formula & space group & case & expt. & method & remark & result \\
\hline
NiCo$_{2}$Ti$_{2}$Si$_{4}$ & P3m1, #156 & (11-20)-plane biaxial strain: -0.75% & - & DFT-PBEsol & - & density of electronic states g(E) within roughly 0.2 eV on either side of the Fermi level 0.562 states/eV per atom; elastic strain energy 1.411 meV per atom; ⟨σ$_{∥}$⟩ (tension positive) -1.829 GPa \\
Ni2Cu3 & I4/mmm & +3% uniaxial strain along [110], other dimensions held & - & DFT-PBEsol & doubtful & density of electronic states g(E) within roughly 0.2 eV on either side of the Fermi level 0.836 states/eV per atom \\
hcp Cu & - & 9 GPa & - & DFT-PBEsol & - & density of electronic states g(E) within roughly 0.2 eV on either side of the Fermi level 0.313 states/eV per atom \\
NiIrGeSi & P4mm, #99 & - & - & DFT (LDA) & - & density of electronic states g(E) within roughly 0.2 eV on either side of the Fermi level 0.392 states/eV per atom; average Fermi velocity 4.799 10⁵ m/s \\
Ag$_{5}$Zn$_{3}$ & Pm, #6 & cell parameters taken from Au$_{3}$Ag$_{5}$ & - & DFT-PBEsol & - & density of electronic states g(E) within roughly 0.2 eV on either side of the Fermi level 0.290 states/eV per atom \\
SnSb$_{7}$ & R3m, #160 & - & - & DFT (LDA) & - & density of electronic states g(E) within roughly 0.2 eV on either side of the Fermi level 0.338 states/eV per atom \\
SrAl4 & I4/mmm & +1.5% uniaxial strain along [001] & - & DFT-r2SCAN & doubtful & density of electronic states g(E) within roughly 0.2 eV on either side of the Fermi level 0.228 states/eV per atom \\
IrRu$_{3}$ & Pmm2, #25 & +4.5% equibiaxial strain in (001), other strain components zero & - & DFT-PBE & - & density of electronic states g(E) within roughly 0.2 eV on either side of the Fermi level 1.007 states/eV per atom; elastic strain energy 120.0 meV per atom; ⟨σ$_{∥}$⟩ (tension positive) 27.39 GPa \\
WNbS3Te & P3m1 & +2.4% biaxial strain in the (0001) plane, other dimensions held & - & DFT-r2SCAN & - & density of electronic states g(E) within roughly 0.2 eV on either side of the Fermi level 0.762 states/eV per atom \\
Au$_{2}$Ge$_{2}$Se$_{5}$ & P-3m1, #164 & - & - & PBE+SOC & doubtful & density of electronic states g(E) within roughly 0.2 eV on either side of the Fermi level 0.482 states/eV per atom \\
Nb$_{2}$TaN$_{3}$ & Immm, #71 & 6 GPa & - & DFT-PBE & - & density of electronic states g(E) within roughly 0.2 eV on either side of the Fermi level 0.448 states/eV per atom \\
SnTaBa$_{2}$O$_{6}$ & P4/mmm, #123 & - & - & DFT (LDA) & - & density of electronic states g(E) within roughly 0.2 eV on either side of the Fermi level 0.067 states/eV per atom \\
Si$_{2}$GeSn & P3m1, #156 & (10-10)-plane biaxial strain: +2.4% & - & DFT-PBE & - & density of electronic states g(E) within roughly 0.2 eV on either side of the Fermi level 0.040 states/eV per atom; elastic strain energy 12.01 meV per atom; ⟨σ$_{∥}$⟩ (tension positive) 3.159 GPa \\
NiCo$_{4}$Fe & P3m1, #156 & (0001)-plane biaxial strain: +0.5% & - & DFT-r2SCAN & - & density of electronic states g(E) within roughly 0.2 eV on either side of the Fermi level 0.653 states/eV per atom; spin polarisation near the Fermi level -61.15 %; maximum spin magnetic moment on a single atom 2.715 μ_B \\
LaPd2 & P6/mmm & +1% biaxial strain in the (0001) plane & - & DFT-PBEsol & - & density of electronic states g(E) within roughly 0.2 eV on either side of the Fermi level 0.592 states/eV per atom; average Fermi velocity 4.199 10⁵ m/s; elastic strain energy 2.134 meV per atom; ⟨σ$_{∥}$⟩ (tension positive) 1.768 GPa \\
WC-type NbN & P-6m2, #187 & - & NbN (hexagonal epsilon-NbN, P63/mmc): shear modulus = 200.5 GPa (ceramic, 300 K, ultrasonic interferometry); NbN (ε, hexagonal, P63/mmc): Young's modulus = 480 GPa & DFT-PBE & - & density of electronic states g(E) within roughly 0.2 eV on either side of the Fermi level 0.113 states/eV per atom; arithmetic mean of the Voigt and Reuss shear moduli 213.0 GPa; E$_{VRH}$ 521.0 GPa; second-order elastic constant C$_{11}$ 565.2 GPa; second-order elastic constant C$_{12}$ 204.9 GPa; second-order elastic constant C$_{13}$ 132.1 GPa \\